gallium nitride by r2SCAN meta-GGA → calculated direct gap E_g,dir 2.304 eV; vs experiment: band gap = 3.5 eV (bulk)
GaAgCa2Te4 [I-42m, #121] by DFT-LDA → formation energy from the elements -0.7 eV atom⁻¹
CdZn2PbSe2Te2 [Cm, #8] by GGA-PBEsol → ρ 6.618 g/cm³, mean nearest-neighbour (NN) spacing 2.569 Å, length of lattice vector a 15.22 Å, length of lattice vector b 4.253 Å, lattice constant c 6.770 Å, β (conventional cell) 98.50 deg
Sn2Ru3Si [Cmmm, #65] by HSE06 hybrid DFT → electronic DOS in a window of about ±0.2 eV centered on the Fermi energy 0.169 states/eV per atom, modulus of rigidity (Hill average) 63.18 GPa, VRH-averaged elastic modulus E 173.0 GPa, Voigt-Reuss-Hill Poisson ratio ν_VRH 0.369, polycrystalline longitudinal sound velocity 5.389 km/s, polycrystalline transverse sound velocity 2.453 km/s
AgYSrS2Se [Cmcm, #63] by PET-OMAD-S (machine-learned potential) → atomic volume 23 A^3/atom
SnHfS2Se2 [Imm2, #44] by AM05 (remark: doubtful: it includes the strain energy of another functional's geometry) → formation energy from the elements -0.8 eV atom⁻¹
Ni3Fe [I4/mmm, #139] by OFR2 → calculated band gap 0.0 eV
calcium peroxide [C2/c, #15] by r2SCAN meta-GGA → ρ 3.126 g/cm³, mean nearest-neighbour (NN) spacing 1.801 Å, length of lattice vector a 6.788 Å, length of lattice vector b 3.647 Å, lattice constant c 7.013 Å, β (conventional cell) 118.1 deg; vs experiment: CaO2 (I4/mmm): density = 3.23 g/cm³
Ti3AsN [P63/mmc] by PET-OMat-S (machine-learned potential) (remark: doubtful: the cell is unstable against strain in DFT) → single-crystal elastic constant C11 214.3 GPa, single-crystal elastic constant C12 122.7 GPa, single-crystal elastic constant C13 95.50 GPa, single-crystal elastic constant C33 150.1 GPa, single-crystal elastic constant C44 -71.28 GPa
HfSnO4 [C2/c], +1.5% biaxial strain in the (100) plane, other dimensions held by GGA-PBEsol (remark: without LO-TO splitting) → ω_max(Γ) 684 1/cm
TaNb3AsBi3 [Pmm2, #25] by OFR2 → atomic volume 21 A^3/atom
In2SrP2 [P63/mmc, #194] by DFT-LDA → calculated band gap 0.3 eV
alpha-tin monosulfide, P = 4 GPa by r²SCAN+rVV10 → atomic volume 22 A^3/atom; vs experiment: SnS (Pnma) at ambient pressure: volume = 24.31 Å³/atom (diffraction)
HfCaK2S4 [P2/m, #10] by optB86b-vdW → directionally averaged hole effective mass (harmonic mean) 0.564 m_e, modulus of rigidity (Hill average) 31.13 GPa, VRH-averaged elastic modulus E 76.71 GPa, Voigt-Reuss-Hill Poisson ratio ν_VRH 0.232, polycrystalline longitudinal sound velocity 4.939 km/s
Mo2Zr2C3 [R-3m, #166] by HSE06 hybrid DFT → formation energy from the elements -0.6 eV atom⁻¹
scandium monotelluride [P4/nmm, #129] by OFR2 → electronic DOS in a window of about ±0.2 eV centered on the Fermi energy 0.629 states/eV per atom, average Fermi velocity 3.982 10⁵ m/s
Mg2GeSe4 [I-42m] by PET-OMat-S (machine-learned potential) (remark: without LO-TO splitting) → ω_max(Γ) 277 1/cm
ordered Hg0.25Zn0.75S0.5Te0.5 [P3m1, #156] by DFT-LDA → formation energy from the elements -0.4 eV atom⁻¹
yttrium sulfide [Fddd, #70], same cell size and shape as Sc2S3 by DD-r²SCANH → calculated band gap 2.2 eV; vs experiment: unstrained Y2S3 (monoclinic, P21/m): band gap = 2.58 eV
GaIn3NAs3 [R3m, #160] by MS1 → formation energy from the elements 0.1 eV atom⁻¹
ordered CdSn0.5Ge0.5P2 [I-4, #82] by GGA-PBEsol (remark: without LO-TO splitting) → ω_max(Γ) 361 1/cm
NaCuHgGeSSe3 [P1] by r2SCAN meta-GGA → effective mass of electrons 0.09 m_e
TaZrSi2 [Pmc21, #26] by GGA-PBEsol → atomic volume 16 A^3/atom
ordered Ba0.5Sr0.5Mg2 [F-43m, #216] by PET-OMAD-S (machine-learned potential) → atomic volume 32 A^3/atom
ordered BaAl1.5Ga0.5Se4 [Pm, #6] by PET-OMat-S (machine-learned potential) → formation energy from the elements -1.3 eV atom⁻¹
ScSr2O3Cl [P4/nmm, #129], under uniaxial strain of -3% in the [110] direction by GGA-PBEsol → calculated band gap 3.9 eV
ZnAg2GeS3Te [Cm, #8] by MN15 → atomic volume 23 A^3/atom
SrMg2Ti2O7 [Imm2], -3% uniaxial strain along [100], other dimensions held by GGA-PBEsol → strain-induced change in total energy 10.18 meV/atom, uniaxial stress (tension positive) -10.22 GPa
TiSi4C5 [I-4, #82], (001) plane strained biaxially by +3.6% by r2SCAN meta-GGA → length of lattice vector a 7.248 Å, lattice constant c 4.297 Å, ρ 3.240 g/cm³, mean nearest-neighbour (NN) spacing 1.925 Å, minimum distance from C to its nearest neighbors 1.908 Å, largest C–ligand distance in the first coordination shell 2.053 Å
ZnAu2Sc3 [P4/mmm, #123] by MACE-MPA-0 (machine-learned potential) (remark: without LO-TO splitting) → ω_max(Γ) 177 1/cm
Ir7Fe [Fm-3m, #225], P = 10 GPa by BEEF-vdW (remark: not the ground state; doubtful) → electronic DOS in a window of about ±0.2 eV centered on the Fermi energy 0.983 states/eV per atom
Mg3Cd2HgTe6 [P3m1] by MVS → effective mass of electrons 0.22 m_e